{"compound": "HfSi4C5", "space_group": "P3m1", "method": "GGA-PBEsol", "computed band gap [eV]": 1.14}
{"compound": "Zn3S2Se", "space_group": "I-4m2", "method": "HSE06+D3(BJ)", "computed band gap [eV]": 3.06}
{"compound": "Hf3NiSi4", "space_group": "Pm", "system": "+0.75% biaxial strain in the (010) plane", "method": "GGA-PBE", "computed band gap [eV]": 0.00}
{"compound": "α-CaF2", "system": "-1.5% uniaxial strain parallel to [110]", "method": "GGA-PBE", "computed band gap [eV]": 7.12, "measured": "unstrained CaF2 (Fm-3m): band gap = 11.92 eV"}
{"compound": "FHK2", "space_group": "P4/mmm", "system": "+3% isotropic strain within the (110) plane", "method": "GW (G0W0@PBE)", "computed band gap [eV]": 6.76}
{"compound": "CdTe2Zn", "space_group": "P-4m2", "method": "GW (G0W0@PBE)", "computed band gap [eV]": 1.69}
{"compound": "BiCd2O6Ta", "space_group": "R-3", "system": "-3% isotropic strain within the (0001) plane", "method": "HSE06@PBE", "computed band gap [eV]": 3.23}
{"compound": "CrPS4", "system": "sheet", "method": "PBE+U", "computed band gap [eV]": 1.38}
{"compound": "FeSTeTi6", "space_group": "P-6", "method": "LAK", "computed band gap [eV]": 0.00}
{"compound": "O6Sr2TiZr", "space_group": "P4mm", "method": "B3LYP", "computed band gap [eV]": 4.35}
{"compound": "AsLi2O12SbSr6", "space_group": "R-3", "system": "(11-20)-plane biaxial strain: +1.6%, cell clamped out of plane", "method": "HSE06@PBE", "computed band gap [eV]": 4.68}
{"compound": "Al2In2PSb3", "space_group": "P3m1", "method": "PBE+D3(BJ)", "computed band gap [eV]": 0.00}
{"compound": "KOSY", "space_group": "Pmm2", "method": "GW (G0W0@PBE)", "computed band gap [eV]": 3.23}
{"compound": "In2AsSb", "space_group": "C222", "system": "-1.5% uniaxial strain along [100]", "method": "GGA-PBE", "computed band gap [eV]": 0.00, "measured": "InAs0.50Sb0.50 (alloy, zinc blende, F-43m): band gap = 0.11 eV (film, 5 K, magneto-infrared transmission)"}
{"compound": "GaInO6Sc2", "space_group": "P-3m1", "system": "-1.5% uniaxial strain parallel to [11-20]", "method": "GGA-PBEsol", "computed band gap [eV]": 1.91}
{"compound": "SnGeSiN4", "space_group": "Cm", "method": "PBE0@PBE", "computed band gap [eV]": 3.02}